First-principles data

| Crystal | Symmetry | Case | Method | Remark | Computed E_gap [eV] | experiment |
|---|---|---|---|---|---|---|
| Ni7Sn | Fm-3m | pressure: 3 GPa | DFT-PBEsol | - | 0.0 | - |
| IrCuO4 | Cmmm | - | HSE12s | - | 0.0 | - |
| Li2PbMnCl6 | P-1 | parallel magnetic moments | hybrid DFT (HSE06) | - | 4.3 | - |
| V4Pt | Fmmm | pressure: 12 GPa | HISS | - | 0.0 | - |
| Zr4Mn2Ir4NiPtAl4 | I-42m | - | HSE03 | - | 0.0 | - |
| cubic Mn3B7O13Br | - | 120-degree spin ordering | DFT (LDA) | - | 1.1 | - |
| ordered Sn0.4Ge0.6S0.4Se0.6 | R3m | - | DFT (r2SCAN) | doubtful: the gap is so narrow that the bands may be crossed or inverted | 0.1 | - |
| SrPtCuZn | R3m | - | WC | - | 0.0 | - |
| Ta12RhAuSb2 | Pmm2 | (001) biaxial strain, ε = +1.6% | hybrid DFT (HSE06) | - | 0.0 | - |
| Al8P2As4BiSb | I-42m | on the lattice of Ga8P2As4BiSb | mBEEF | - | 1.3 | - |
| Cu2TiSe2Te | Imm2 | - | hybrid DFT (HSE06) | - | 1.2 | - |
| Se | Pnnm | - | GW (G0W0@r²SCAN) | - | 2.1 | Se (hexagonal, P3121): band gap = 1.74 eV (300 K, direct) |
| double perovskite Ca2MnWO6 | - | - | DFT (r2SCAN) | - | 0.7 | - |
| PbTe | P63/mmc | +1% uniaxial strain along [0001] | WC | - | 0.0 | unstrained PbTe (Fm-3m): band gap = 0.32 eV (298 K) |
| WC-type ruthenium monoboride | - | under uniaxial strain of +0.8% in the [11-20] direction | AM05 | - | 0.0 | - |
| Ga4AlBN6 | P3m1 | - | GW (G0W0@HSE06) | - | 4.1 | - |
| Pt4Cu3Al | I4/mmm | -1% biaxial strain in the (001) plane | DFT-PBEsol | - | 0.0 | - |
| NpP | Pm-3m | - | hybrid DFT (HSE06) | - | 0.0 | - |
| CSe2 | P42/mnm | +1.5% shear strain between [110] and [001] | HSE06+D3 | - | 3.3 | - |
| ordered Zn0.3Hg0.1Cd0.6S0.2Te0.8 | P1 | - | hybrid DFT (HSE06) | - | 1.3 | - |
| Pb4SnS5 | R-3m | under +4.5% shear between [11-20] and [1-100] | hybrid DFT (HSE06) | - | 0.3 | unstrained Pb0.8Sn0.2S (alloy, Pnma): band gap = 1.22 eV (295 K, diffuse reflectance) |
| HfVSi | P4/nmm | - | hybrid DFT (HSE06) | - | 0.0 | - |
| TaNi7 | C2/m | spin polarisation off | SCAN+rVV10 | - | 0.0 | - |
| AgSnGe2Te4 | P2/m | under uniaxial strain of +1.5% in the [010] direction | hybrid DFT (HSE06) | - | 0.0 | - |
| Pt5Ga3 | Pbam | -3% uniaxial strain along [001] | r²SCAN+SOC | - | 0.0 | - |
| Mn2CoPb | F-43m | - | rev-vdW-DF2+SOC | - | 0.0 | - |
| CaAg6Ge2 | P4/mmm | -2% biaxial strain in the (001) plane | HSE12s | - | 0.0 | - |
| Mg2Cd4Se2S3Te | Cm | +1.8% shear strain between [100] and [010] | evGW@r²SCAN | - | 2.5 | - |
| Gd3NbO7 | C222_1 | pressure: 15 GPa | DFT (r2SCAN) | - | 2.9 | - |
| Ru5RhCo10 | C222 | - | DFT-PBEsol | - | 0.0 | - |
| Ti5Al4 | P6_3/mcm | - | HSEsol | - | 0.0 | - |
| CaFe2Si2 | I4/mmm | - | DFT-PBEsol | - | 0.0 | - |